Simulation summary

indium monosulfide (InS), 2D form by PBEsol → ionization potential 6.42 eV
HfTiN$_2$Cl$_2$ [P2$_1$/m], 2D form, 2-layer-thick film by PBE+D3(BJ) → ionization potential 6.33 eV
alpha-cristobalite silica [P4$_1$2$_1$2], (001) slab, film 7.1 angstroms in thickness by PBE → ionization potential 8.09 eV [experiment: SiO2 (amorphous): ionisation energy 9.4 eV]
ordered Ge$_{0.5}$Si$_{0.5}$O$_2$ [Cmmm], (100) slab, film 9.2 angstroms in thickness by PBE → ionization potential 7.77 eV
monoclinic AlGaO3 [C2/m], (100) surface, 17.7 Å film by PBEsol → ionization potential 7.11 eV
WSSe [Cm], 2D form, 1-layer slab by PBE+D3(BJ) → ionization potential 5.33 eV
GeCr2SiSe6 [R3], sheet, 1 layer by rVV10 → ionization potential 5.76 eV
aluminum tantalate (AlTaO$_4$) [C2/m], (100) slab, film 5.8 angstroms in thickness by HSE06@PBE → ionization potential 8.86 eV
HfO2 [P42/nmc], (100) surface, 7.1 Å film by LDA → ionization potential 6.12 eV
BAlN$_2$, (11$\bar{2}$0)-oriented film, thickness ≈ 9 Å, indices referred to the ordered cell, Sc substituted for the outermost Al by optB88-vdW → ionization potential 3.44 eV
In$_5$GaSe$_6$, 2D form by PBE0@PBE (remark: doubtful) → ionization potential 6.72 eV
mohite (dicopper tin trisulfide), (010) slab, film 16.9 angstroms in thickness by LDA → ionization potential 5.04 eV [experiment: Cu2SnS3 (Cc): ionisation energy 5.18 eV (powder, photoemission yield spectroscopy)]
hexagonal diamond silicon [P6$_3$/mmc], (11$\bar{2}$0) slab, H-capped slab of thickness 3.8 Å by HSE06@PBE → ionization potential 6.09 eV
PbSb2O6-type calcium metaantimonate, (11$\bar{2}$0) slab, film 10.6 angstroms in thickness by r2SCAN+D4 → ionization potential 7.49 eV
Li$_2$PbGeS$_4$ [I$\bar{4}$2m], (100) slab, film 9.7 angstroms in thickness by PBEsol → ionization potential 6.17 eV
rocksalt thallium bromide, (001) slab, film 13.5 angstroms in thickness by optB88-vdW → ionization potential 5.57 eV
tetragonal silver gallium sulfide, (110) slab, film 8.0 angstroms in thickness by rev-vdW-DF2 → ionization potential 6.15 eV
rock-salt SnTe [Fm-3m], (001) surface, 9.4 Å film by LDA → ionization potential 4.45 eV
tantalum pentoxide (Ta$_2$O$_5$) [Cmmm], (010) slab, film 6.5 angstroms in thickness by LDA → ionization potential 5.94 eV
AlN, sheet by HSE06 → ionization potential 6.13 eV
GeBi$_2$Te$_4$ [R3m], 2D form, 1-layer slab by rev-vdW-DF2 (remark: doubtful) → ionization potential 5.42 eV
beta-Sn3N4 [P63/m], (0001) surface, 3.4 Å film by PBEsol → ionization potential 6.13 eV [experiment: Sn3N4 (Fd-3m): ionisation energy 5.9 eV (film)]
zincblende boron phosphide [F$\bar{4}$3m], (110) slab, film 6.4 angstroms in thickness by r2SCAN+D3(BJ) → ionization potential 5.98 eV
Mg$_2$CdZn$_2$Te$_5$ [Imm2], (010) slab, film 8.9 angstroms in thickness by r2SCAN → ionization potential 5.70 eV
GeSi$_2$N$_4$ [P2$_1$/m], (010) slab, film 7.4 angstroms in thickness by PBE+D3(BJ) → ionization potential 5.84 eV
rock-salt YN [Fm-3m], (001) surface, 12.3 Å film by PBE → ionization potential 3.21 eV
lithium chloride (LiCl), (10$\bar{1}$0)-oriented film, around 14 angstroms thick, outermost chlorine swapped out for bromine by revPBE+D3(BJ) → ionization potential 6.50 eV
magnesium telluride (MgTe), (001)-oriented film, around 12 angstroms thick, outermost tellurium swapped out for selenium by PBEsol → ionization potential 4.89 eV
zinc-blende AlAs [F-43m], (110) surface, 4.1 Å film by HSEsol → ionization potential 6.16 eV [experiment: AlAs (F-43m): ionisation energy 6 eV]
BaCP$_2$ [R$\bar{3}$m], (10$\bar{1}$0) slab, film 4.5 angstroms in thickness by HSE06@PBE → ionization potential 4.68 eV
lead selenide (PbSe) [Cmcm], 2D form, 3-layer-thick film by rev-vdW-DF2 → ionization potential 4.64 eV
molybdenum disulfide (MoS$_2$), 2D form by PBEsol → ionization potential 6.00 eV